With B3LYP, we obtain for orthorhombic germanium(II) sulfide (#62) a volume of 27.5 Å³ per atom. Experimentally, GeS (Pnma) has a volume of 20.54 Å³/atom (diffraction).

Calculations on strontium tetraborate (SrB₄O₇) (#31) with PET-MAD (a learned potential that was trained on r2SCAN), at its own relaxed structure and not DFT's yield a volume of 8.4 Å³ per atom. As measured, it has a volume of 8.42 Å³/atom (diffraction).

Calculations on rock-salt EuSe (Fm-3m) with B3LYP yield a volume of 31.2 Å³ per atom. Experimentally, it has a volume of 29.66 Å³/atom (diffraction).

Calculations on cubic elpasolite Cs₂KMnF₆ with r2SCAN meta-GGA yield a volume of 18.4 Å³ per atom.

With B3LYP, we obtain for low-temperature germanium(IV) sulfide (#43) (remark: it relaxed far from the starting structure) a volume of 30.9 Å³ per atom. As measured, it has a volume of 24.82 Å³/atom (diffraction).

With HSE06 hybrid DFT, we obtain for ZrAu₂ (#139) a volume of 18.6 Å³ per atom.

With MS2, we obtain for monoclinic Ga2S3 (Cc) a volume of 22.1 Å³ per atom. When it is measured, the volume is 21.34 Å³/atom (294 K, diffraction).

With HSEsol, we obtain for disodium telluride (Na₂Te) (#225) a volume of 31.5 Å³ per atom. Measurements on Na2Te (Fm-3m) find a volume of 32.60 Å³/atom (diffraction).

Calculations on Na₂ZnGe₂S₆ (#9) with AM05 (remark: it relaxed far from the starting structure) yield a volume of 24.0 Å³ per atom. Experiment gives it a volume of 22.68 Å³/atom (293 K, diffraction).

Calculations on Tl₃CuNb₂Se₁₂ (#14) with DFT (PBE) (remark: it relaxed far from the starting structure) yield a volume of 29.2 Å³ per atom. In experiments on it, the volume is 26.09 Å³/atom (175 K, diffraction).

With r2SCANh, we obtain for Ni3Sn-type lanthanum trialuminide a volume of 22.4 Å³ per atom.

With vdW-DF-cx, we obtain for ErBiW₂O₉ (#62) a volume of 13.5 Å³ per atom. Experimentally, it has a volume of 13.79 Å³/atom (293 K, diffraction).

Calculations on Rb(H₂SeO₃)(HSeO₃) (#19) with r2SCAN0 yield a volume of 13.7 Å³ per atom. In experiments on it, the volume is 13.74 Å³/atom (diffraction).

With optB86b-vdW, we obtain for Cs2AgVS4 (Fddd) a volume of 30.1 Å³ per atom. As measured, Cs2AgVS4 (Fddd) has a volume of 30.87 Å³/atom (diffraction).

With optB88-vdW, we obtain for CsCdAuS₂ (#67) a volume of 28.4 Å³ per atom. Experimentally, it has a volume of 27.93 Å³/atom (diffraction).

With vdW-DF3-opt2, we obtain for tungsten tetraboride (WB₄) (#194) a volume of 8.3 Å³ per atom.

With vdW-DF2, we obtain for C15 HfZn₂ a volume of 17.7 Å³ per atom. When it is measured, the volume is 16.34 Å³/atom (diffraction).

With OFR2, we obtain for monoclinic gallium(II) telluride (#12) a volume of 30.2 Å³ per atom. Experimentally, it has a volume of 29.94 Å³/atom (diffraction).

With vdW-DF-cx, we obtain for ThOS (P4/nmm) a volume of 17.5 Å³ per atom. In experiments on ThOS (P4/nmm), the volume is 17.62 Å³/atom (100 K, diffraction).

With DFT (PBEsol), we obtain for lithium tetrafluoroberyllate (Li₂BeF₄) (#148) a volume of 10.9 Å³ per atom. Experimentally, it has a volume of 10.82 Å³/atom (diffraction).

Calculations on CsCl-type YAg with PET-OMat (a learned potential that was trained on PBE), at its own relaxed structure and not DFT's yield a volume of 24.2 Å³ per atom. Experimentally, it has a volume of 23.52 Å³/atom (diffraction).

With r2SCANh, we obtain for Sc2Al (P63/mmc) a volume of 21.3 Å³ per atom.

With HSE06 hybrid DFT, we obtain for Sc₅Ge₃ (#193) a volume of 20.1 Å³ per atom.

With rev-vdW-DF2, we obtain for bixbyite scandium(III) oxide a volume of 11.9 Å³ per atom. Measurements on it find a volume of 11.80 Å³/atom (diffraction).

With r2SCAN+rVV10, we obtain for Tl₃AsS₄ fangite a volume of 27.2 Å³ per atom. Measurements on Tl3AsS4 (Pnma) find a volume of 27.39 Å³/atom (diffraction).

Calculations on L12 CrPt₃ with r2SCAN0 yield a volume of 14.8 Å³ per atom. As measured, it has a volume of 14.52 Å³/atom (diffraction).

With BEEF-vdW, we obtain for CsLu7S11 (Cmce) a volume of 26.0 Å³ per atom. When it is measured, the volume is 25.13 Å³/atom (293 K, diffraction).

With B3LYP, we obtain for C15 CaAl₂ a volume of 21.9 Å³ per atom. When CaAl2 (Fd-3m) is measured, the volume is 21.49 Å³/atom (diffraction).

Calculations on B2 ZrIr with PBE+D3 yield a volume of 17.5 Å³ per atom. Experiment gives it a volume of 18.26 Å³/atom (diffraction).

Calculations on orthoferrite SmFeO3 (Pnma) with r2SCAN+rVV10 yield a volume of 11.5 Å³ per atom. Experimentally, SmFeO3 (Pnma) has a volume of 11.64 Å³/atom (296 K, diffraction).

Calculations on α-iron tetraphosphide with vdW-DF2 yield a volume of 16.0 Å³ per atom. As measured, FeP4 (C2221) has a volume of 14.13 Å³/atom (diffraction).

With HSE06 hybrid DFT, we obtain for bismuth oxide iodate (BiO(IO₃)) (#29) a volume of 15.1 Å³ per atom. Measurements on BiO(IO3) (Pca21) find a volume of 14.96 Å³/atom (296 K, diffraction).